Computed values

## C15 HoRh₂
vdW-DF3-opt2 results
lattice constant a: 7.454 Å
lab value: a = 7.426 Å (C15 Cu2Mg type)

## Bi₂Cl₈Hg₃S₂ (space group C2/m, No. 12)
GGA-PBEsol results
volume: 26 Å³ per atom
lab value: volume = 26.40 Å³/atom (293 K, diffraction)

## AlB2-type zirconium diboride (space group P6/mmm, No. 191)
MS2 results
bulk modulus: 249 GPa
lab value: bulk modulus = 215 GPa (AlB2 type)

## orthorhombic palladium diselenide
r²SCANh results
volume: 23 Å³ per atom
lab value: volume = 21.20 Å³/atom (diffraction)